Computed values

formula & space group & case & expt. & method & remark & result \\
\hline
CuAu-ordered In0.5Ga0.5P & P-4m2 & +3% biaxial strain in the (001) plane & - & GFN1-xTB (tight binding) & - & average volume per atom 24.7 A^3/atom \\
β-WP2 & - & -2.4% uniaxial strain along [100] & - & PW91 & - & N(E) within ~0.2 eV of EF 0.161 states/eV per atom \\
zinc palladium bromide ZnPd5Br2 & - & isolated sheet & - & PBEsol & - & nearest-neighbor distance averaged over all atoms 2.628 Å; separation of the outermost nuclei along the surface normal 7.154 Å; length of lattice vector a 3.901 Å; ⟨d⟩ from the Zn site to its 12 NNs 2.709 Å \\
lanthanum iron aluminum oxide La3FeAl2O9 & P4/mmm & - & - & revPBE & - & calculated Eg 0.00 eV \\
CaFCl & P4/nmm & -0.75% biaxial strain in the (001) plane & - & r2SCAN+D3(BJ) & doubtful & harmonic average of the effective mass of holes over crystal directions 5.621 m₀ \\
W4SSe7 & P3m1 & - & - & vdW-DF-C09 & - & calculated Eg (direct) 1.194 eV \\
ordered HgGaSe1.5Te0.5 & P3m1 & - & - & PBE+D3(BJ) & - & average volume per atom 25.9 A^3/atom \\
yttrium scandium tantalum oxide YScTa2O8 & C2 & +4.5% shear strain between [100] and [010] & - & LDA & - & nearest-neighbor distance averaged over all atoms 1.946 Å; shortest O–X distance (X in the first shell) 1.861 Å; first-shell O bond distance (max.) 1.958 Å \\
titanium molybdenum nitride TiMo3N4 & P-6m2 & - & - & PBE & - & N(E) within ~0.2 eV of EF 0.446 states/eV per atom \\
Ba2BiNbO6 & P4/mmm & at 2 GPa & - & PBEsol & - & length of lattice vector a 4.259 Å; unit cell dimension c 8.501 Å; density 7.241 g cm⁻³; nearest-neighbor distance averaged over all atoms 2.238 Å; shortest Ba–X distance (X in the first shell) 2.996 Å; first-shell Ba bond distance (max.) 3.021 Å \\
ordered In0.5Sc0.5N & P3m1 & - & - & PW91 & - & calculated Eg 1.50 eV \\
PdAs2S6 & C2/m & - & - & rev-vdW-DF2 & - & average volume per atom 19.8 A^3/atom \\
tin zinc oxide SnZn3O4 & P3m1 & - & - & PBEsol & - & E_form -1.32 eV per atom \\
strontium zirconium lead oxide Sr2ZrPbO6 & P4/mmm & - & - & LDA & - & electron effective mass m* 0.32 m₀ \\
magnesium aluminum hafnium oxide MgAl2HfO6 & R32 & - & - & PBE & - & E_form -2.90 eV per atom \\
tin silicide SnSi5 & C2/m & +3% biaxial strain in the (100) plane & - & PET-MAD-S 1.6 (machine-learned potential) & - & average volume per atom 23.3 A^3/atom \\
Fe2Pt3PdNi2 intermetallic & Pmm2 & - & - & PET-OMat-S (machine-learned potential) & - & average volume per atom 13.6 A^3/atom \\
In2BP2As & P3m1 & - & - & r2SCAN & - & C33 187.2 GPa; C44 31.16 GPa; polycrystalline Poisson's ratio ν (Hill average) 0.374; Vickers hardness predicted by an empirical model 3.043 GPa \\
c-ZrO2 & - & - & volume 10.99 Å³/atom (diffraction) & LDA & - & average volume per atom 10.6 A^3/atom \\
platinum palladium silicide PtPdSi & F-43m & +3% uniaxial strain along [001] & - & PBE & - & density 11.59 g cm⁻³; nearest-neighbor distance averaged over all atoms 2.485 Å; shortest Pd–X distance (X in the first shell) 2.485 Å; first-shell Pd bond distance (max.) 2.485 Å; mean ε_trans -1.513 % \\
HfGe2Si3N8 & Pm & - & - & PBEsol & - & length of lattice vector a 7.826 Å; lattice parameter b 3.045 Å; unit cell dimension c 7.835 Å; density 5.153 g cm⁻³; nearest-neighbor distance averaged over all atoms 1.779 Å; angle between the a and c axes of the conventional cell 116.2 ° \\
Ho3PtNi2Si3 & P-62m & - & - & PBE & - & E_form -0.82 eV per atom \\
ZnHgI4 & P-4m2 & - & - & PBE0 & - & calculated Eg (direct) 3.172 eV \\
Hg3S2Se & R3 & - & - & Stillinger-Weber (force field) & without LO-TO splitting & maximum zone-center phonon frequency (no LO-TO splitting) 342 cm-1 \\